Simulation summary

According to HSEsol, tetragonal Ni2PdTi3 (space group No. 123) has a calculated Eg of 0.00 eV.
According to HISS, the (110) L21 AlPd2Ti surface (10.9 Å thick) has a calculated Eg of 0.00 eV.
According to HSE06, the (100) orthorhombic S2Sc2Se surface (space group No. 71) (11.1 Å thick) has a calculated Eg of 2.10 eV.
According to HSE06, the (100) orthorhombic AgNbRb2S4 surface (space group No. 70) (5.8 Å thick) has a calculated Eg of 1.08 eV.
At the TM level, VSn2Se6 (space group R-3) (remark: not the ground state; doubtful) shows a calculated Eg of 0.00 eV.
According to MS1, a (010) slab of monoclinic scandium sesquitelluride (Sc2Te3) (space group No. 11) (10.1 Å thick) has a calculated Eg of 1.05 eV.
At the optPBE-vdW level, Cd2SnSe4 (space group Fmm2) shows a calculated Eg of 1.12 eV.
According to MS-B86bl, the (110) surface of Zr3Fe (space group P4/mmm) (9.0 Å film) has a calculated Eg of 0.00 eV.
At the HISS level, the (010) orthorhombic Mo2Nb3Ru surface (space group No. 65) (13.5 Å thick) shows a calculated Eg of 0.00 eV.
According to LDA, a (100) film of CaCo2Si2 (about 10 Å thick, with Zn for the outermost Co) has a calculated Eg of 0.00 eV.
At the LDA level, AgHg2InSe3S (space group Cm) shows a calculated Eg of 0.00 eV.
At the HSE06 level, a sheet of CrPS4 (space group C2/m) (1 layer) shows a calculated Eg of 2.23 eV. In experiments on bulk CrPS4 (C2/m), the optical gap is 1.4 eV (optical absorption edge).
According to r2SCAN+rVV10, tetragonal Ba4BiOP (space group No. 107) has a calculated Eg of 0.86 eV.
According to HSE12, orthorhombic AsCs2Tl (space group No. 38) has a calculated Eg of 0.85 eV.
At the WC level, a (110)-oriented slab of AuMgSr2 (thickness ≈ 8 Å, indices referred to the ordered cell, Pt substituted for the outermost Au) shows a calculated Eg of 0.00 eV.
According to rev-vdW-DF2, the (10-10) hexagonal MgSn5 surface (space group No. 189) (4.9 Å thick) has a calculated Eg of 0.00 eV.